Measurements on CoSn (P6/mmm) find a band gap of 0 eV (metallic, no gap). PBEsol+DMFT gives CoSn in C2/m a calculated band gap of 0.00 eV.
HSE06 hybrid DFT predicts that AuCaGa6 in P4/mmm (pressurized to 20 GPa) has a calculated band gap of 0.00 eV.
WC predicts that PtCu3Al6 in P3m1 (remark: doubtful: it includes the strain energy of another functional's geometry) has a formation energy of -0.39 eV per atom.
MACE-MPA-0 (machine-learned potential) predicts that C4Cr2MoTa in Pmm2 (remark: without LO-TO splitting) has a highest zone-center phonon frequency of 571 cm⁻¹.
rev-vdW-DF2 gives In2TeSe in P63mc (remark: doubtful: the gap is so narrow that the bands may be crossed or inverted) a calculated band gap of 0.04 eV.
OFR2 gives CoNiRuSi6 in P3m1 a density of states within about 0.2 eV of the Fermi level of 0.344 states/eV per atom.
PET-OMAD-S (machine-learned potential) predicts that Cl6LiNaPb2 in R3 (ordered R3 structure with 25% unlike-atom pairs) has a volume of 26.7 Å³ per atom.
r2SCAN+D3(BJ) gives WS2 in P-6m2 (+1.5% biaxial strain in the (0001) plane, other dimensions held) a mean electron effective mass of 0.42 electron masses.
PET-OMat-S (machine-learned potential) predicts that Al6Co5Mn in Cmmm has a volume of 11.7 Å³ per atom.
HSE06+D3 gives Sb2Se2Te in R-3m (pressurized to 1 GPa) a calculated band gap of 0.62 eV.
EAM (force field) gives Cu3Pt2 in R-3m a volume of 13.1 Å³ per atom.
TASK predicts that MoO8V2 in Cmm2 (+1.5% [100] uniaxial strain, lateral dimensions fixed) has a hole mass (harmonic mean over directions) of 2.028 m_e.
PET-OMat-S (machine-learned potential) gives SrCa3Ni4 in P3m1 a shear modulus (Hill average) of 16.68 GPa, a Young's modulus (Hill average) of 42.48 GPa, an elastic constant C11 of 81.63 GPa, an elastic constant C12 of 28.05 GPa, an elastic constant C13 of 8.01 GPa and an elastic constant C33 of 47.37 GPa.
mTASK gives MgY2 in I4/mmm (+2.25% biaxial (100) strain at constant perpendicular cell length) a density of states within about 0.2 eV of the Fermi level of 0.858 states/eV per atom and a mean Fermi velocity of 3.137 10⁵ m/s.
As measured, Ba3I2Si (Fddd) has a volume of 43.50 Å³/atom (diffraction). DFT (PBEsol) gives Ba3I2Si in Immm a volume of 41.2 Å³ per atom.
r2SCAN+rVV10 predicts that O7SnSr3Ti in I4mm has a volume of 13.5 Å³ per atom.